Computed values

With r2SCAN0, we obtain for Hg7CuRb16F32 (Pmmm) (remark: the magnetic order is undecided) a largest atomic moment of 0.85 μB and a magnetisation of 0.01 T.

With r2SCAN, we obtain for Al2MnSi(20-21) surface (P6_3/mmc) a surface energy of 1.54 J/m2.

Calculations on AlSiTe (R-3m) with HSE06 yield a calculated band gap of 1.49 eV.

Calculations on CaAuAs (P63/mmc) with r2SCAN yield a volume of 22.4 Å³/atom.

With r2SCAN, we obtain for AuPd(01-12) surface (R-3m) an adsorption energy of OH by r2SCAN of 0.69 eV, an adsorption energy of OOH by r2SCAN of 3.93 eV and an adsorption energy of OH less that of OOH by r2SCAN of -3.244 eV.

Calculations on Cr_Si in silica (Ibam) with r2SCAN, against HSE06's band edges yield a defect's donor level, below the conduction-band bottom of 5.56 eV, a defect's acceptor level, above the valence-band top of 5.09 eV, a defect's deepest level, from the nearer band edge of 2.53 eV, a peak of the defect's emission of 3.72 eV and a defect's classical barrier to capture of 2.53 eV.

Calculations on SnS3 (P2_1/m) with G0W0 from r2SCAN yield a calculated band gap by G0W0 of 1.07 eV.

Calculations on orthorhombic strontium plumbate (Pnma) with r2SCAN+rVV10 yield a calculated band gap of 1.03 eV. As measured, it has a band gap of 1.76 eV (optical).

With r2SCAN, we obtain for ZrRh2Cu (P4/mmm) a shear modulus of 86 GPa and a Young's modulus of 227 GPa.

Calculations on ZnMg2Te3(33-1) surface (Cc) with r2SCAN yield a surface energy of 0.36 J/m2.

With r2SCAN, we obtain for ThAu2In (Fm-3m) a shear modulus of 22 GPa and a Young's modulus of 63 GPa.

Calculations on Y5BS4 (I4/m) with r2SCAN+rVV10 yield a formation energy of -2.02 eV/atom.